{"formula": "Cs2CrF5", "sg": "P4/mmm", "case": "constrained to the Cs2MoF5 lattice", "xc": "DFT-PBEsol", "total magnetic moment per atom [μB/atom]": 0.00}
{"formula": "Lu2Mn2O7", "sg": "Fd-3m", "case": "at a pressure of 4 GPa", "xc": "DFT-HSE06", "total magnetic moment per atom [μB/atom]": 0.55, "experimental value": "Lu2Mn2O7 (Fd-3m) at ambient pressure: saturation moment per atom 0.4727 μB (powder, 5 K, magnetization versus field)"}
{"formula": "VCl3 (vanadium(III) chloride)", "case": "isolated sheet, constrained to the TiCl3 lattice", "xc": "HSEsol", "total magnetic moment per atom [μB/atom]": 0.50}
{"formula": "paramontroseite vanadium dioxide", "case": "-1.6% isotropic strain within the (010) plane", "xc": "DFT-HSE06", "total magnetic moment per atom [μB/atom]": 0.33}
{"formula": "Ni6AgAu", "sg": "P4/mmm", "case": "spins ferromagnetic", "xc": "optB86b-vdW", "total magnetic moment per atom [μB/atom]": 0.39}
{"formula": "Fe4Pt3Ni", "sg": "I4/mmm", "xc": "SOGGA11", "total magnetic moment per atom [μB/atom]": 1.59}
{"formula": "orthorhombic lanthanum manganite", "xc": "LAK", "total magnetic moment per atom [μB/atom]": 0.80}
{"formula": "MnTe2 (manganese ditelluride)", "sg": "P63mc", "case": "constrained to the TiTe2 lattice", "xc": "DFT (LDA)", "total magnetic moment per atom [μB/atom]": 0.96}
{"formula": "HfTiMn2Cu8Ga4", "sg": "I4/mmm", "xc": "DFT-r2SCAN", "total magnetic moment per atom [μB/atom]": 0.53}
{"formula": "Sc2TiGe", "sg": "Cmcm", "xc": "LDA+SOC", "total magnetic moment per atom [μB/atom]": 0.54}
{"formula": "K2FeRuO6", "sg": "R3m", "case": "-0.5% uniaxial deformation along [0001]", "xc": "DFT-PBEsol", "total magnetic moment per atom [μB/atom]": 0.13}
{"formula": "Pd3Co", "sg": "P63/mmc", "xc": "WC", "total magnetic moment per atom [μB/atom]": 0.78, "experimental value": "Pd3Co (phase not stated): saturation moment per atom 0.85 μB (extrapolated to 0 K and infinite field, magnetic induction)"}
{"formula": "Ni3O", "sg": "P6322", "case": "constrained to the Ni3N lattice", "xc": "DFT-PBEsol", "total magnetic moment per atom [μB/atom]": 0.17}
{"formula": "Ni2Si (dinickel silicide)", "sg": "Fm-3m", "case": "constrained to the Pd2Si lattice", "xc": "DFT (LDA)", "total magnetic moment per atom [μB/atom]": 0.00}
{"formula": "La3FeO6", "sg": "Cmc21", "xc": "LAK", "total magnetic moment per atom [μB/atom]": 0.50}
{"formula": "La3Fe2Ge4", "sg": "C2/m", "case": "+3.6% [100]/[010] shear strain", "xc": "DFT-PBEsol", "total magnetic moment per atom [μB/atom]": 0.08}